Simulation summary

We ran rev-vdW-DF2 on Pt$_2$Co$_4$Fe$_2$Mn (P3m1, trigonal) and found that its theoretical band gap is 0.00 eV.

When Fe$_2$YSrO$_5$ (P4/mmm, tetragonal) is calculated with PBEsol+SOC, the density of states within about 0.2 eV of the Fermi level is 0.431 states/eV per atom, the largest spin moment on one atom is 3.162 μB and the largest orbital moment on one atom, in size is 0.036 μB.

When Pd$_5$MnLi$_4$ (P4/mmm, tetragonal) is calculated with PBEsol+DMFT (remark: not the ground state), the largest lasting moment of a d shell in the paramagnet is 4.008 μB and the largest instantaneous moment of a d shell is 4.086 μB.

When Sc4PAsBi2 (P2/m) (-3% biaxial strain in the (010) plane) is calculated with r2SCAN meta-GGA, the lattice constant a is 6.690 Å, the lattice constant b is 4.075 Å, the lattice constant c is 6.911 Å, the density is 6.555 g/cm³, the mean distance to the nearest neighbour is 2.708 Å and the shortest distance from P to its first shell of neighbours is 2.625 Å.

When LiInS (R$\bar{3}$m, rhombohedral) is calculated with HSE06 hybrid DFT, the theoretical band gap is 0.00 eV.

We ran r2SCAN meta-GGA on ordered Hg$_{0.25}$Zn$_{0.75}$S (P3m1, trigonal) (-1% biaxial strain in the (0001) plane) and found that its theoretical band gap is 1.24 eV.

We ran HSE06 hybrid DFT on TiSTe (P2/m, monoclinic) and found that its density of states within about 0.2 eV of the Fermi level is 0.146 states/eV per atom.

When CuAlC4N4 (P-43m) is calculated with HSE06 hybrid DFT, the density is 1.597 g/cm³, the mean distance to the nearest neighbour is 1.317 Å, the lattice constant a is 5.871 Å and the mean distance from the Al site to its 4 nearest neighbours is 1.960 Å.

Experimentally, CrI3 (R-3) has an ordered moment of 3 μB (for Cr, 4 K, neutron powder diffraction). We ran DFT (PBEsol) on CrI$_3$ (Pm$\bar{3}$m, cubic) (remark: doubtful) and found that its largest spin moment on one atom is 4.434 μB.

When In$_2$Ni$_3$ (P$\bar{3}$m1, trigonal) is calculated with r2SCAN meta-GGA, the volume is 15.5 Å³/atom.

We ran DFT (PBEsol) on Hg$_2$Os$_2$LaC (P4/mmm, tetragonal) and found that its energy of formation is 0.12 eV/atom.

We ran r2SCAN meta-GGA on PtPdLa$_2$Ge$_2$N$_2$ (P$\bar{4}$m2, tetragonal) and found that its volume is 17.6 Å³/atom.

We ran r2SCAN meta-GGA on ordered Ta$_{0.5}$Nb$_{0.5}$Ni$_2$ (P$\bar{3}$m1, trigonal) and found that its energy of formation is -0.20 eV/atom.

We ran HSE06 hybrid DFT on ordered Mg$_{0.25}$Zn$_{0.75}$Se$_{0.25}$Te$_{0.75}$ (R3m, rhombohedral) and found that its theoretical smallest direct gap is 2.380 eV.

When CuSiF$_6$ (P$\bar{3}$1c, trigonal) is calculated with mBEEF (remark: doubtful: it includes the strain energy of another functional's geometry), the energy of formation is -2.70 eV/atom.

When Zr2Mo3WO16 (P1) (+1% biaxial strain in the (001) plane) is calculated with PET-OMAD-S (machine-learned potential), the volume is 13.1 Å³/atom.

We ran r2SCAN meta-GGA on NiPd$_3$Mn$_2$ (C2/m, monoclinic) (-1.6% uniaxial strain along [010]) and found that its volume is 14.2 Å³/atom.

When FePt2Pd (Pmmm) (on the lattice of FePt2Ni) is calculated with rVV10, the net moment is 0.91 μB/atom.

When SnIrTiLi (F$\bar{4}$3m, cubic) is calculated with PET-OMat-S (machine-learned potential), the volume is 15.7 Å³/atom.

When YRuAu (Imma) is calculated with PET-OMat-S (machine-learned potential), the volume is 19.3 Å³/atom.

When In$_2$PdLu$_6$ (P$\bar{6}$2m, hexagonal) is calculated with PET-OMat-S (machine-learned potential), the elastic constant C44 is 32.54 GPa, the Poisson's ratio (Hill average) is 0.305, the longitudinal speed of sound in a polycrystal is 3.014 km/s, the transverse speed of sound in a polycrystal is 1.597 km/s and the elastic Debye temperature is 179.1 K.

We ran SCAN on Pt$_6$V$_2$B (Fm$\bar{3}$m, cubic) (remark: doubtful: it includes the strain energy of another functional's geometry) and found that its energy of formation is -0.47 eV/atom.

When ordered Hf$_{1.5}$Ti$_{0.5}$CrSi$_2$ (Amm2, orthorhombic) is calculated with DFT-LDA, the density of states within about 0.2 eV of the Fermi level is 0.528 states/eV per atom.

When Ni$_3$W (Pm$\bar{3}$n, cubic) is calculated with DFT (PBEsol), the Poisson's ratio (Hill average) is 0.404, the longitudinal speed of sound in a polycrystal is 5.192 km/s, the transverse speed of sound in a polycrystal is 2.088 km/s and the elastic Debye temperature is 310.3 K.

We ran HSE06 hybrid DFT on Fe3ZnCd2 (P4/mmm) (remark: doubtful: it includes the strain energy of another functional's geometry) and found that its energy of formation is 0.22 eV/atom.

When ZnMnIn$_2$F$_6$ (Fm$\bar{3}$m, cubic) (-2% uniaxial strain along [110]) is calculated with PBEsol+U, the net moment is 0.50 μB/atom.

We ran HSE06 hybrid DFT on CuAu$_2$Sb (P4/mmm, tetragonal) (on the lattice of Au2CuBi) and found that its mean Fermi velocity is 9.541 10⁵ m/s.

When ScNaS$_2$ (R$\bar{3}$m, rhombohedral) (-3% uniaxial strain along [11-20]) is calculated with GW (G₀W₀@HSE06), the theoretical band gap is 3.34 eV.

We ran HSE06 hybrid DFT on LiZn2ScO4 (Aem2) and found that its density is 4.212 g/cm³, its mean distance to the nearest neighbour is 1.960 Å, its lattice constant a is 6.559 Å, its lattice constant b is 6.544 Å and its lattice constant c is 9.061 Å.

We ran DFT (PBEsol) on Pb2AlBiO6 (Fm-3m) and found that its lowest optical phonon at the zone centre (negative if imaginary) is -157.6 cm⁻¹.

In the lab, InAsF6 (R-3) shows a = 7.58, c = 7.9 Å (powder X-ray diffraction). When InAsF$_6$ (R$\bar{3}$, rhombohedral) is calculated with HSE06 hybrid DFT, the lattice constant a is 7.653 Å, the lattice constant c is 7.821 Å, the density is 3.814 g/cm³ and the mean distance to the nearest neighbour is 1.905 Å.

When MnCo$_3$Fe$_4$B$_4$ (Amm2, orthorhombic) is calculated with r2SCAN meta-GGA, the reflectance at 589 nm is 53.27 %, the refractive index at 589 nm is 3.462, the extinction coefficient at 589 nm is 3.118, the refractive index at 193 nm is 1.608 and the extinction coefficient at 193 nm is 1.994.